- AgCaCu (Imma): PBEsol heat of formation -0.15 eV per atom
- rocksalt aluminum nitride, -1.2% biaxial strain in the (001) plane: WC calculated band gap 4.46 eV [experiment: unstrained AlN (phase not stated): band gap 6.2 eV (298 K, second group's measurement, ±0.1 eV, optical absorption)]
- Co4MgY (F-43m): WC magnetization M 0.75 μB/atom
- Hg2SSeTe2Zn2 (Pm): PET-OMAD-S (machine-learned potential) shear modulus (VRH average) 17.68 GPa, modulus of elasticity (Hill average) 47.47 GPa, ν (Hill average) 0.342, longitudinal sound velocity vl (polycrystalline) 3.288 km/s, shear sound speed (polycrystalline) 1.610 km/s, Debye temperature from elastic constants 178.7 K
- MgO2Sr (P4/nmm): rigid-ion Morse (force field) volume per atom 14.1 Å^3/atom
- Cs2TeCl4IBr (I4mm): r²SCAN+D3(BJ)-ATM volume per atom 35.2 Å^3/atom
- manganese(II) telluride (Cmc2_1), +2.4% biaxial strain in the (100) plane: PBEsol longest Te bond length in the first coordination shell 2.688 angstrom, lattice strain Δd/d0 of the (100) planes -2.693 %
- B2Co2La (I4/mmm), -2% biaxial strain in the (001) plane: PBEsol (remark: without LO-TO splitting) highest-frequency Γ mode without LO–TO splitting 635 cm^-1
- CaSe4Sr (P2/c): LDA (remark: doubtful: this method may have relaxed the cell to another structure than the given one) heat of formation -1.33 eV per atom
- AlAs5Ga2In2 (I-4m2), -1.6% biaxial strain in the (001) plane: HSE06 volume per atom 24.6 Å^3/atom
- GaIrMgTi (F-43m): mTASK hole conductivity effective mass (directional harmonic mean) 0.609 m₀
- Al2Ni4ScZr (P-6m2): HSE06 heat of formation -0.64 eV per atom
- CdF6NaSc (P3): LDA volume per atom 10.4 Å^3/atom
- C5CrSi3Ti (P3m1), +1% biaxial strain in the (0001) plane, other dimensions held: CHGNet 0.3.0 (machine-learned potential) (remark: without LO-TO splitting) highest-frequency Γ mode without LO–TO splitting 781 cm^-1
- IrRh (P-6m2): LDA average DOS within approximately ±0.2 eV of the Fermi level 1.415 states/eV per atom, ⟨vF⟩ 4.277 10⁵ m/s, ħω_p (directional average) 8.190 eV, in-plane Drude plasma frequency 7.850 eV, Drude ħω_p (c-axis component) 8.832 eV, mean ρ0 × λ over crystal directions 4.064 10⁻¹⁶ Ω m²
- BaGeNi (Pnma): SevenNet-0 (machine-learned potential) volume per atom 26.4 Å^3/atom [experiment: volume 25.03 Å³/atom (293 K, diffraction)]
- B1 zirconium monocarbide, +2% uniaxial strain along [111], other dimensions held: HSE06 lowest optical phonon frequency at Γ (imaginary shown as negative) 380.9 cm^-1
- beta-MoSi2 (P6222), +1.8% shear strain between [1-100] and [0001]: HSE06 calculated min. direct gap 1.113 eV, strain energy Es 2.193 meV/atom, σ_shear 2.963 GPa
- BAl3P3Sb (Pmm2): SG4 bulk modulus 87 GPa
- hcp Al (P63/mmc), -0.8% uniaxial strain along [0001]: EAM (force field) lowest optical phonon frequency at Γ (imaginary shown as negative) 134.5 cm^-1
- zirconium ditelluride (R-3m), +2.4% uniaxial strain along [11-20]: HSEsol+SOC calculated band gap 0.00 eV
- germanium(IV) sulfide (I-42d), +2.4% biaxial strain in the (110) plane: HISS volume per atom 24.6 Å^3/atom [experiment: unstrained GeS2 (I-42d): volume 22.88 Å³/atom (diffraction)]
- AsIrSe (P2_13): r2SCAN calculated band gap 1.62 eV
- Al3RhRu2 (P4/mmm): LDA volume per atom 12.9 Å^3/atom